Simulation summary

Q: What does PET-OMat-S+D3(BJ) (machine-learned potential) give for SnSi₃Bi₄S₄ (P1, No. 1)?
A: The bulk modulus K is 24 GPa.

Task: estimate the CHGNet 0.3.0 (machine-learned potential) result for CoFeBaO₆ (P312, No. 149) (at a pressure of 1.5 GPa).
Answer: bulk modulus K 84 GPa

Q: What does HSE06 give for Sn₂La₂ZnMg (Immm, No. 71)?
A: The bulk modulus K is 56 GPa.

Task: estimate the PET-MAD-S 1.6 (machine-learned potential) result for ScAl6GaN8 (P3m1).
Answer: bulk modulus K 187 GPa

Task: estimate the PET-OMat-S (machine-learned potential) result for Al₄Ga₂N₃As₃ (P3m1, No. 156).
Answer: bulk modulus K 89 GPa

Task: estimate the PET-OMat-S (machine-learned potential) result for Ge₃SiC₂ (Cm, No. 8).
Answer: bulk modulus K 117 GPa

Task: estimate the PBEsol result for AlCr₂YO₆ (R3, No. 146).
Answer: bulk modulus K 202 GPa

Q: What does r2SCAN give for Bi₂Ba₅OSe (P4/mmm, No. 123)?
A: The bulk modulus K is 35 GPa.

Q: What does r2SCAN give for WIr2Co (I4/mmm)?
A: The bulk modulus K is 325 GPa.

Q: What does PET-OMat-S (machine-learned potential) give for SnNa₂Cl₄ (Cmmm, No. 65)?
A: The bulk modulus K is 15 GPa.

Task: estimate the PBEsol result for SnLa₄SbTe₂ (P2/m, No. 10) (in the La₄SnAsTe₂ lattice).
Answer: bulk modulus K 67 GPa

Q: What does PET-OMat-S (machine-learned potential) give for Co₃P₂O₈ (Cmce, No. 64)?
A: The bulk modulus K is 134 GPa.
When Co3P2O8 (farringtonite-type monoclinic, P21/c) is measured, the bulk modulus is 75 GPa (300 K, high-pressure powder XRD).

Q: What does PBEsol give for In₄AuAgLa₂ (Amm2, No. 38)?
A: The bulk modulus K is 74 GPa.

Q: What does PET-OMat-S (machine-learned potential) give for Al₄MoLa (Pmma, No. 51)?
A: The bulk modulus K is 70 GPa.

Task: estimate the PET-OMat-S (machine-learned potential) result for NbMo3C4 (Fmm2).
Answer: bulk modulus K 323 GPa

Q: What does SevenNet-l3i5 (machine-learned potential) give for ZrPt6Ag (Amm2)?
A: The bulk modulus K is 206 GPa.

Task: estimate the MACE-MPA-0 (machine-learned potential) result for RhFe₃Hf₄ (P4/mmm, No. 123).
Answer: bulk modulus K 146 GPa

Task: estimate the PBEsol result for Al2GeS (I-42d) (at 4 GPa).
Answer: bulk modulus K 83 GPa

Task: estimate the EAM (force field) result for Ni₅PdCo (Imm2, No. 44).
Answer: bulk modulus K 165 GPa

Q: What does SevenNet-0 (machine-learned potential) give for Ni₇PtMnFe₃ (Pmmm, No. 47)?
A: The bulk modulus K is 155 GPa.

Task: estimate the HSE06 result for AuCu3-type Pb₃U (remark: not the ground state; doubtful: the cell isn't fully relaxed).
Answer: bulk modulus K 61 GPa

Task: estimate the PET-OMat-S (machine-learned potential) result for Ti3ZrBi2P2 (P3m1).
Answer: bulk modulus K 102 GPa

Q: What does PBEsol give for IrSi (P63/mmc)?
A: The bulk modulus K is 234 GPa.

Q: What does PBEsol give for SnBaCl₄ (P4/mmm, No. 123)?
A: The bulk modulus K is 39 GPa.